Simulation summary

| Crystal | Space group | System | Theory | Remark | Result | expt. |
|---|---|---|---|---|---|---|
| Ni$_2$Hf$_2$GeSi$_3$ | #6 | - | SevenNet-l3i5 (machine-learned potential) | doubtful: it relaxed to a cell whose proportions differ from the given one's by over 8% | energy of formation -0.44 eV per atom | - |
| ordered Hf$_{0.5}$Zr$_{0.5}$S$_2$ | #119 | - | rev-vdW-DF2 | without LO-TO splitting | top optical phonon 327 cm⁻¹ | - |
| Ca5CdO6 | Cm | +0.75% uniaxial strain along [100] | PBE0+D4 | - | calculated smallest direct gap 4.644 eV | - |
| Cd2YNbO6 | Fm-3m | - | DFT (r2SCAN) | - | lowest optical phonon at the zone centre (negative if imaginary) -307.9 cm⁻¹ | - |
| AlN | - | shear strain of +2.25% between the [1-100] and [0001] directions | DFT (PBEsol) | - | calculated band gap 4.09 eV | unstrained AlN (P63mc): band gap 6.0 eV (direct) |
| Al$_2$In$_2$Na$_3$K | #115 | uniaxial strain ε = +1% along [110] | DFT (PBEsol) | - | lattice constant a 5.155 Å; lattice constant c 7.266 Å; density 3.369 g/cm³; mean distance to the nearest neighbour 3.133 Å; shortest distance from Al to its first shell of neighbours 3.112 Å; longest distance from Al to its first shell of neighbours 3.762 Å | - |
| WP$_2$ | #139 | cell parameters taken from WAs$_2$ | DFT (PBE) | - | density of states within about 0.2 eV of the Fermi level 0.746 states/eV per atom; mean Fermi velocity 4.997 10⁵ m/s | - |
| CrLiCsO$_4$ | #216 | - | AM05 | doubtful | hole mass (harmonic mean over directions) 2.931 m_e | - |
| YNaAsBr | #123 | -3% (001) biaxial strain | DFT (r2SCAN) | - | lowest optical phonon at the zone centre (negative if imaginary) 69.31 cm⁻¹ | - |
| rock-salt ZrN | Fm-3m | - | DFT (PBEsol) | - | density 7.450 g/cm³; mean distance to the nearest neighbour 2.272 Å; lattice constant a 4.544 Å; mean distance from the Zr site to its 6 nearest neighbours 2.272 Å | density 7.32 g/cm³ (fcc), a = 4.56 Å (NaCl type) |
| Sr3PbF8 | Cmmm | - | DFT (PBE) | doubtful | hole mass (harmonic mean over directions) 4.739 m_e | - |
| LuY$_3$O$_6$ | #146 | +3.6% (0001) biaxial strain, out-of-plane dimension fixed | MACE-MPA-0 (machine-learned potential) | - | energy relative to the unstrained cell 41.51 meV/atom; mean in-plane stress, positive in tension 11.81 GPa | - |
| TaNb2C3 | Immm | - | LAK | - | density of states within about 0.2 eV of the Fermi level 0.314 states/eV per atom | - |
| MoZrN$_2$ | #187 | -0.5% (0001) biaxial strain | DFT (PBEsol) | - | density of states within about 0.2 eV of the Fermi level 0.479 states/eV per atom; mean Fermi velocity 2.678 10⁵ m/s; energy relative to the unstrained cell 0.647 meV/atom; mean in-plane stress, positive in tension -2.163 GPa | - |
| AlPtZrHf | #216 | - | PET-OMat-S (machine-learned potential) | - | bulk modulus 118 GPa | - |
| V2MnCoAs2 | R3m | -4.5% biaxial strain in the (11-20) plane | DFT (PBE) | - | lattice constant a 3.828 Å; lattice constant c 18.16 Å; density 7.599 g/cm³; mean distance to the nearest neighbour 2.268 Å; shortest distance from Mn to its first shell of neighbours 2.198 Å; longest distance from Mn to its first shell of neighbours 2.447 Å | - |
| Na2CoGaO4 | P-3m1 | at 10 GPa | DFT (PBE) | - | change in volume -6.590 % | - |
| Hf2ZrGeO8 | Amm2 | - | PET-OMAD-S+D3(BJ) (machine-learned potential) | - | volume 10.6 Å³ per atom | - |
| BaSrZr2O6 | P4/mmm | +3.6% biaxial strain in the (001) plane, other dimensions held | DFT (PBEsol) | - | mean in-plane stress, positive in tension 11.93 GPa | - |
| Cu$_2$MgO$_3$ | #36 | - | AM05 | - | calculated band gap 0.00 eV | Cu2MgO3 (Pmmn): band gap 1.0 eV |
| NbAs | #109 | +2% (001) biaxial strain | DFT (PBE) | - | energy relative to the unstrained cell 13.03 meV/atom; mean in-plane stress, positive in tension 5.557 GPa | - |
| cubic Laves phase Ni$_2$La | - | -4.5% (001) biaxial strain, out-of-plane dimension fixed | DFT (PBEsol) | - | density of states within about 0.2 eV of the Fermi level 0.604 states/eV per atom; energy relative to the unstrained cell 58.02 meV/atom; mean in-plane stress, positive in tension -14.64 GPa | - |
| Sn$_2$CSiO$_8$ | #5 | - | HSE06@PBE | - | calculated smallest direct gap 4.273 eV | - |
| TiSiC$_2$ | #156 | uniaxial strain ε = -0.8% along [11-20] | DFT (PBEsol) | - | mean transverse strain 0.200 % | - |
| NiCo$_2$Mo$_2$ | #139 | +2.25% (110) biaxial strain | DFT (PBEsol) | - | strain normal to the (110) plane -3.406 % | - |
| B1 ScN | - | - | WC | - | volume 11.2 Å³ per atom | volume 10.94 Å³/atom (diffraction) |
| ZrHfPb$_2$O$_6$ | #225 | - | DFT (r2SCAN) | - | calculated smallest direct gap 2.901 eV | - |
| Mg$_2$Cd$_4$S$_5$Te | #156 | - | PET-MAD-S 1.6+D3(BJ) (machine-learned potential) | - | energy of formation -1.03 eV per atom | - |
| SnSi$_2$O$_6$ | #5 | -0.8% (001) biaxial strain | SevenNet-0+D3(BJ) (machine-learned potential) | - | energy relative to the unstrained cell 0.354 meV/atom; mean in-plane stress, positive in tension -0.508 GPa | - |
| In3AlO6 | Cm | - | DFT (PBE) | - | density 6.092 g/cm³; mean distance to the nearest neighbour 2.010 Å; lattice constant a 12.24 Å; lattice constant b 3.253 Å; lattice constant c 6.628 Å; β of the conventional cell 105.0 ° | - |
| Ge$_3$C | #187 | - | DFT (PBEsol) | - | bulk modulus 89 GPa | - |
| TiZrBa$_2$O$_6$ | #225 | at p = 5 GPa | DFT (PBE) | - | calculated smallest direct gap 2.346 eV | - |